Calculated properties

| Compound | Space group | System | Method | Remark | Result | experiment |
|---|---|---|---|---|---|---|
| In2SeS | - | point defect As_Se in a sheet, 1 of 8 replaced | PBEsol | - | length of lattice vector a 3.945 Å; cell parameter along the b axis 6.828 Å; vertical height h between the lowest and highest atoms 5.441 Å; average nearest-neighbor distance at the 3-coordinate dopant site 2.581 Å; relative change in area per atom 1.274 % | - |
| ScAlO3 | R32 | neutral Sc-on-Al antisite, 40-atom cell, from the pure elements | r2SCAN | - | E_form -1.22 eV | - |
| pyrochlore lanthanum hafnate | - | - | MACE-MPA-0 (machine-learned potential) | - | volume 14.3 Å^3/atom | - |
| B1 lead sulfide | - | (001) facet, film thickness 9.0 Å | PET-OMat-S (machine-learned potential) | - | surface energy γ 0.24 J/m^2 | - |
| Mg4GeSiO8 | P3m1, #156 | point defect Ge_Mg (q = 0) (site 1 of 2), vs. pure elements, 28 atoms/cell | PW91 | doubtful: it includes the strain energy of another functional's geometry | E_form 5.23 eV | - |
| Hf5Se6Te4 | P3m1, #156 | - | PBE | doubtful: it includes the strain energy of another functional's geometry | formation enthalpy -1.11 eV/atom | - |
| MoSTe | Cm | neutral H interstitial, 27-atom cell | rVV10 | - | largest displacement magnitude among host-lattice atoms 0.058 Å | - |
| GaAl2P3 | Imm2, #44 | - | PET-OMAD-S (machine-learned potential) | - | volume 20.4 Å^3/atom | - |
| iridium oxide (IrO2) | P42/mnm, #136 | point defect V_O (q = 0), supercell size: 24 atoms, chemical potential limit: O-rich | r2SCAN+rVV10 | doubtful: it includes the strain energy of another functional's geometry | E_form 3.75 eV | - |
| GeSnSi2O8 | P3, #143 | - | PBE+D3 | doubtful: it includes the strain energy of another functional's geometry | mixing enthalpy with respect to P3 GeSi3O8 and P3 GeSn3O8 2.971 meV per atom | - |
| Ti5Te4 | I4/m, #87 | point defect V_Ti (q = 0) (12-fold site), 27-atom host supercell | PBEsol | - | average displacement of first-nearest-neighbor atoms away from the defect site -0.034 Å; largest displacement magnitude among host-lattice atoms 0.111 Å | - |
| MgCdO2 | P4/mmm, #123 | - | PBEsol | - | mass density 6.043 g cm⁻³; ⟨dNN⟩ 2.262 Å; average nearest-neighbor distance around Cd (CN = 6) 2.263 Å; average nearest-neighbor distance around Mg (CN = 6) 2.263 Å | - |
| gamma-gallium selenide | - | 2D form, layer count 2 | rev-vdW-DF2 | - | ⟨dNN⟩ 2.469 Å; vertical height h between the lowest and highest atoms 12.86 Å; average interlayer distance d 8.040 Å | - |
| bismuth antimonate (BiSbO4) | Cmmm, #65 | (010) facet, film thickness 11.2 Å | PBE+D4 | - | CBM depth below vacuum 5.35 eV | - |
| rhombohedral tungsten disulfide | - | 2D form, layer count 3 | LDA | - | computed direct band gap 1.707 eV | bulk WS2 (3R, R3m): smallest direct gap = 2.06 eV (77 K, A exciton transition energy, exciton binding not added) |
| delta-Pd2Al3 | - | (0001) facet, film thickness 20.9 Å | PBE | - | density of states within about 0.2 eV of the Fermi energy 0.239 states/eV per atom | - |
| ScAl3O6 | R3, #146 | point defect F_O (site 1 of 2), 1 of 24 replaced | PBEsol | - | length of lattice vector a 4.934 Å; unit-cell parameter c 13.23 Å; average nearest-neighbor distance at the 4-coordinate dopant site 2.138 Å; change in cell volume per atom 1.020 % | - |
| Si4C3Ge | Amm2, #38 | point defect As_Ge, 1 of 4 replaced | r2SCAN | - | density of states within about 0.4 eV of the Fermi energy 0.095 states/eV per atom | - |
| NbSnS3Se | P3m1 | neutral Se vacancy, 24-atom cell | PBE+D3(BJ) | - | density of states within about 0.4 eV of the Fermi energy 0.279 states/eV per atom | - |
| BiSbSe2Te | R3m, #160 | 2D form, layer count 2 | r2SCAN+D3(BJ) | - | computed direct band gap 0.928 eV | bulk BiSbSe2Te (tetradymite solid solution, R-3m): band gap = 0.3 eV (77 K, scanning tunneling spectroscopy) |
| Ti7NbN8 | C2/m, #12 | point defect V_N (q = 0) (site 3 of 4), vs. pure elements, 32 atoms/cell | optB88-vdW | doubtful: it includes the strain energy of another functional's geometry | E_form 2.91 eV | - |
| w-indium nitride | - | (10-10) facet, film thickness 6.2 Å | RPBE | - | CBM depth below vacuum 4.18 eV | InN (P63mc): electron affinity = 5.7 eV |
| calcium tungstate (CaWO4) | I41/a, #88 | (001) facet, film thickness 8.6 Å | HSE06@PBE | - | IP 8.85 eV | - |
| B2NP | P3m1, #156 | - | HSE06@PBE | - | computed largest gap near EF 1.274 eV; computed highest occupied to lowest unoccupied eigenvalue gap 1.274 eV | - |
| WMoB2 | I-4m2 | (100) surface, 6.2 Å film | PBEsol | - | ⟨dNN⟩ 2.042 Å; film thickness (nucleus to nucleus) 4.660 Å; minimum interatomic distance 1.808 Å | - |
| Ti2AlC MAX phase | P63/mmc | (10-10) surface, 5.3 Å film | PBEsol | - | density of states within about 0.2 eV of the Fermi energy 0.822 states/eV per atom | - |
| FeAsS | P21/c | (001) surface, 7.9 Å film | PBEsol | doubtful | workfunction 4.89 eV | - |
| manganese aluminate spinel | Fd-3m, #227 | point defect V_Al (q = 0), vs. pure elements, 28 atoms/cell | r2SCAN | doubtful | E_form 8.25 eV | - |
| PdSn4 | - | (110) slab, ≈8 Å thick, Sn → Pb substitution at the outermost Sn sites | PBEsol | - | workfunction 3.97 eV | - |
| Al13Ge2P12As3 | P1, #1 | far configuration | rSCAN | doubtful: it includes the strain energy of another functional's geometry | pair interaction energy E_int (negative values indicate attraction) -0.037 eV | - |
| SiAl2 | P-3m1, #164 | (10-10) facet, film thickness 7.4 Å | LDA (VWN) | doubtful: it includes the strain energy of another functional's geometry | surface energy γ 0.98 J/m^2 | - |
| Na4MoWO8 | F-43m, #216 | - | PET-MAD-S 1.6 (machine-learned potential) | - | Debye temperature ΘD from the average sound velocity 371.9 K | - |